Calculations on monoclinic Br4 K1 Na2 Tl1 (P2/m, #10) with HSE03 yield a highest zone-centre vibration of the computed cell of 153.6 cm⁻¹. With r2SCAN, we obtain for orthorhombic ordered CaMg0.5Cd0.5O2 (Cmmm, #65) a mean electron mass of 0.29 m_e. Calculations on Ca2In2S5 (P-3m1) (-1.6% biaxial strain in the (0001) plane) with HSE06+D3 (remark: without LO-TO splitting) yield a top optical phonon of 432 cm-1. Calculations on MgZn2SSeTe (P1) with PBEsol (remark: doubtful) yield a mean electronic relative permittivity of 6.619 and a long-wavelength refractive index (mean over directions) of 2.573. With LAK, we obtain for cubic Mo1 V2 (Fd-3m, #227) a density of states within about 0.2 eV of the Fermi level of 0.521 states/eV per atom. Calculations on tetragonal O8 Ta1 V1 Y2 (I-4m2, #119) with r2SCAN (remark: doubtful) yield a hole mass (harmonic mean over directions) of 6.862 m_e. Calculations on In3GaAs2P2 (Pmm2) with PBEsol yield a highest zone-centre vibration of the computed cell of 329.5 cm⁻¹ and an energy of mixing from In3GaP4 and In3GaAs4 in the Pmm2 structure of 5.107 meV/atom. With PBEsol, we obtain for ferroelectric LiNbO3 (R3c) (at 3 GPa) a lowest optical phonon at the zone centre (negative if imaginary) of 155.5 cm⁻¹, a mean lattice thermal conductivity at 300 K of 5.208 W/(m K), a lattice thermal conductivity across the c axis at 300 K of 4.744 W/(m K), a lattice thermal conductivity along the c axis at 300 K of 6.136 W/(m K) and a mean lattice thermal conductivity at 300 K with a single isotope of each element of 5.220 W/(m K). Measurements on LiNbO3 (R3c) at ambient pressure find a thermal conductivity of 4.18 W/(m K), a thermal conductivity of 4.5 W/(m K) (single crystal, in the basal plane, 300 K) and a thermal conductivity of 4.4 W/(m K) (single crystal, along c, 300 K). With PBEsol, we obtain for Sc2AuIn (P4/mmm) an energy of formation of -0.67 eV/atom. With rev-vdW-DF2, we obtain for Au5Sn (R32) a volume of 18.5 Å³/atom. Measurements on Au5Sn (R32) find a volume of 17.88 Å³/atom (diffraction). With PBEsol, we obtain for V2PdN (R3m) a calculated band gap of 0.00 eV. Calculations on hexagonal La1 Si1 Zn1 (P63/mmc, #194) with r2SCAN yield a volume of 22.5 Å³/atom. Calculations on tetragonal In1 Ir2 Sc3 (P4/mmm, #123) with HSE06 (remark: without LO-TO splitting) yield a top optical phonon of 343 cm-1. Calculations on tetragonal Ga1 Ge1 Na1 Se4 (I-4, #82) with r2SCAN yield an energy of formation of -0.72 eV/atom. With LAK, we obtain for tetragonal Ni2 Si2 V1 (P4/mbm, #127) a density of states within about 0.2 eV of the Fermi level of 0.559 states/eV per atom. With SevenNet-l3i5 (machine-learned potential), we obtain for triclinic As1 B2 K6 P1 Sb2 (P1, #1) an energy of formation of -0.27 eV/atom.